First-principles data

Ti3Ru4Ni2Al3 in P3m1 by WC → density of states N(E) averaged over approximately E$_F$ ± 0.4 eV 0.524 states/eV per atom
Hf4MoSe8Te2 in P3m1 by vdW-DF-cx → density of states N(E) averaged over approximately E$_F$ ± 0.4 eV 0.366 states/eV per atom
MnIrCoAl in P42/mmc by r2SCAN → density of states N(E) averaged over approximately E$_F$ ± 0.4 eV 0.468 states/eV per atom, spin polarization P close to the Fermi level 31.87 %, highest spin moment of any atom 3.227 Bohr magnetons, energy relative to the ordered F$\bar{4}$3m structure 5.436 meV per atom
Mo$_4$Co$_2$NiPt in Pmm2 by SOGGA → density of states N(E) averaged over approximately E$_F$ ± 0.4 eV 0.841 states/eV per atom
Ca$_3$Mo$_2$O$_7$ in I4/mmm by HSE06 → density of states N(E) averaged over approximately E$_F$ ± 0.4 eV 0.307 states/eV per atom
Mg2Ti3GaO8 in R-3m, on the lattice of Mg2Al3GaO8 by r2SCAN → density of states N(E) averaged over approximately E$_F$ ± 0.4 eV 0.415 states/eV per atom
Ni2AuIn in P4/mmm by r2SCAN → density of states N(E) averaged over approximately E$_F$ ± 0.4 eV 0.529 states/eV per atom, energy relative to the ordered Fm$\bar{3}$m structure 39.67 meV per atom
BaSrHgGe in P4/nmm by r2SCAN → density of states N(E) averaged over approximately E$_F$ ± 0.4 eV 0.533 states/eV per atom, energy relative to the ordered F$\bar{4}$3m structure 85.52 meV per atom
TiAlB$_4$ in P6/mmm, -1.5% biaxial strain in the (11-20) plane by PBEsol → density of states N(E) averaged over approximately E$_F$ ± 0.4 eV 0.197 states/eV per atom, strain energy per atom 7.161 meV per atom, average in-plane stress (σ$_{xx}$ + σ$_{yy}$)/2 (tensile > 0) -9.081 GPa
Hf2Ti2In2AlGa in Pmm2 by r²SCAN+SOC → density of states N(E) averaged over approximately E$_F$ ± 0.4 eV 0.678 states/eV per atom
In$_2$FeCo$_9$N$_3$ in P$\bar{3}$m1 by PBEsol → density of states N(E) averaged over approximately E$_F$ ± 0.4 eV 0.803 states/eV per atom, spin polarization P close to the Fermi level -42.99 %, highest spin moment of any atom 3.067 Bohr magnetons
Mn2Pd3Al in P4mm, spins alternating (101) planes by PBEsol → density of states N(E) averaged over approximately E$_F$ ± 0.4 eV 0.543 states/eV per atom, highest spin moment of any atom 3.578 Bohr magnetons, total energy relative to the ferromagnetically initialized calculation -172.1 meV per Mn atom
BaSrNi$_2$Rh$_4$In$_8$ in P2/m by HISS+SOC → density of states N(E) averaged over approximately E$_F$ ± 0.4 eV 0.401 states/eV per atom
Nb$_2$WReS$_8$ in Pm by GFN1-xTB (tight binding) → density of states N(E) averaged over approximately E$_F$ ± 0.4 eV 0.446 states/eV per atom
Ta$_7$Pt$_6$ in R$\bar{3}$m, -0.5% uniaxial strain along [11-20] by PBEsol → density of states N(E) averaged over approximately E$_F$ ± 0.4 eV 0.700 states/eV per atom, strain energy per atom 0.556 meV per atom, uniaxial stress σ (positive in tension) -2.166 GPa
L12 PuPd$_3$ in Pm$\bar{3}$m by LDA (VWN) (remark: not the ground state) → density of states N(E) averaged over approximately E$_F$ ± 0.4 eV 2.157 states/eV per atom, highest spin moment of any atom 4.549 Bohr magnetons; vs experiment: ordered moment = 0.8 μB (for Pu, neutron diffraction)